We ran DFT-r2SCAN on orthorhombic Ti3Hf in Amm2, No. 38 (on the lattice of Ti3Nb) and found that its mean nearest-neighbor separation is 2.794 Å and its mean Hf-site bond distance (CN = 14) is 3.094 Å.

When tetragonal MgZn2O3 in I4/mmm, No. 139 (at 4.5 GPa) is calculated with DD-RSH-CAM, the calculated E_g^dir is 5.810 eV. In experiments on MgZn2O3 (alloy, P63mc), the band gap is 3.99 eV (film, optical transmission).